First-principles data

palladium platinum silicide PdPtSi (P-62m) / GGA-PBEsol / electronic density of states near the Fermi level (within about 0.2 eV) 0.175 states/eV per atom
ordered Si0.5Ge0.5 (Cm), +3% uniaxial strain along [100], other dimensions held / GGA-PBEsol / computed energy gap 0.1 eV; vs experiment: Si0.5Ge0.5 (alloy, amorphous): optical gap 1.43 eV (film, hydrogenated a-Si,Ge:H, about 50 at.% Ge, magnetron sputtered, Tauc plot)
ordered Ge0.5Si0.5C (P3m1) / MACE-MPA-0 (machine-learned potential) / minimum optical phonon frequency ω_min at the Γ point (imaginary modes negative) 192.8 cm-1
orthorhombic SiSe2 (Ibam) / r2SCAN+D3(BJ) / directionally averaged hole effective mass (harmonic mean) 1.301 m0
manganese zinc selenide MnZnSe2 (Cm) / DFT-LDA / magnetization M 0.0 Bohr magnetons per atom
cobalt nickel silicide CoNi7Si4 (P-3m1) / PET-OMat-S (machine-learned potential) / C44 56.33 GPa / Poisson's ratio from the Hill-averaged bulk and shear moduli 0.362 / longitudinal sound speed in the polycrystalline material 6.279 km s⁻¹ / polycrystalline transverse sound velocity 2.921 km s⁻¹ / θD^el 441.8 K
Sr3LaTaAl3O12 (Amm2) / GGA-PBEsol / volume 11 Å³/atom
aluminum arsenide AlAs, -4.5% biaxial strain in the (001) plane, other dimensions held / GGA-PBE / computed minimum vertical band gap 2.398 eV; vs experiment: unstrained AlAs (F-43m): smallest direct gap 3.02 eV (300 K)
hafnium tin sulfide HfSnS4, 2D form / HSE / computed minimum vertical band gap 1.869 eV
yttrium titanium tin antimonide YTi2Sn2Sb (P4mm), at 2 GPa / MACE-MPA-0 (machine-learned potential) / volume 24 Å³/atom
intermetallic Ir3Co5 (Fmm2), -1.2% biaxial strain in the (100) plane / SevenNet-0 (machine-learned potential) / elastic strain energy 3.131 meV atom⁻¹ / average in-plane stress (tensile positive) -3.428 GPa
ordered MoReS2.5Se1.5 (Cm), +1.2% biaxial strain in the (100) plane / PBE+D3(BJ) / electronic density of states near the Fermi level (within about 0.4 eV) 0.459 states/eV per atom / elastic strain energy 2.763 meV atom⁻¹ / average in-plane stress (tensile positive) 1.998 GPa
YScTa2O8 (P2), -1.6% biaxial strain in the (001) plane / AM05 / volume 12 Å³/atom
Al4Te2SeS (P3m1), at 1 GPa / GW (G0W0 from PBE) / computed minimum vertical band gap 2.040 eV
In2BP2As (Imm2) / PBEsol+D3 / computed energy gap 0.2 eV
vanadium tin sulfide VSnS4 (P3m1), spins ferromagnetic / DFT-LDA / volume 19 Å³/atom
Li2AgSb (F-43m) / GGA-PBEsol / a-axis lattice constant 6.545 angstrom / mass density 5.770 g/cc / avg. NN distance rNN 2.834 angstrom; vs experiment: a = 6.583 Å (diffraction)
aluminum gallium antimonide AlGa2Sb3 (I-4m2) / GGA-PBEsol / mass density 5.101 g/cc / avg. NN distance rNN 2.653 angstrom / a-axis lattice constant 4.341 angstrom / lattice parameter c 18.37 angstrom / mean distance between the antimony site and the 4 closest atoms 2.656 angstrom
barium gallium arsenide BaGa2As2 (P21/c), -3% biaxial strain in the (010) plane / GGA-PBEsol (remark: doubtful: the result may have an error that comes from the set-up or the analysis) / directionally averaged hole effective mass (harmonic mean) 0.500 m0
Hf4Zr4C3N5 (Cm), +5.4% shear strain between [100] and [010] / GGA-PBEsol / electronic density of states near the Fermi level (within about 0.4 eV) 0.259 states/eV per atom / elastic strain energy 23.45 meV atom⁻¹ / shear stress 11.69 GPa
barium scandium indium silicide BaScInSi2 (Cmmm), +2.4% biaxial strain in the (001) plane, other dimensions held / r²SCAN / electronic density of states near the Fermi level (within about 0.2 eV) 0.457 states/eV per atom
Pb4Ge5C (R3m) / PET-MAD-S 1.6 (machine-learned potential) / ΔEf 0.6 eV atom⁻¹
yttrium scandium gallium nitride YScGaN3 (Imm2), -1.5% biaxial strain in the (001) plane / MACE-MPA-0+D3(BJ) (machine-learned potential) / elastic strain energy 6.460 meV atom⁻¹ / average in-plane stress (tensile positive) -6.013 GPa
hcp Ca (P63/mmc), started as Cmcm / PET-OMat-S (machine-learned potential) / volume 42 Å³/atom; vs experiment: Ca (Fm-3m): volume 43.93 Å³/atom (298 K, diffraction)
Hf2Pt2S7Se (Cm) / HSE06@PBE / computed minimum vertical band gap 1.582 eV
B2 MgPd / r²SCAN (remark: doubtful) / average vF 6.392 10⁵ m/s
intermetallic CoPtNi6 (Fm-3m) / GGA-PBEsol / magnetization M 0.7 Bohr magnetons per atom
lanthanum nickel gallium arsenide La2Ni2GaAs (Imm2), +1.5% biaxial strain in the (001) plane, other dimensions held / SevenNet-0 (machine-learned potential) / elastic strain energy 4.695 meV atom⁻¹ / average in-plane stress (tensile positive) 2.298 GPa
LuHg (Pm-3m), on the lattice of LuAu / PBE+D3(BJ) / electronic density of states near the Fermi level (within about 0.2 eV) 0.751 states/eV per atom / average vF 4.787 10⁵ m/s
ordered PbS0.5Se0.5 (R-3m) / GGA-PBEsol / ΔEf -0.5 eV atom⁻¹
SnGeSi10 (Cm) / PET-OMat-S (machine-learned potential) (remark: without LO-TO splitting) / highest optical phonon frequency at Γ 491 cm-1
VSnSe4, sheet / r²SCAN / magnetization M 0.2 Bohr magnetons per atom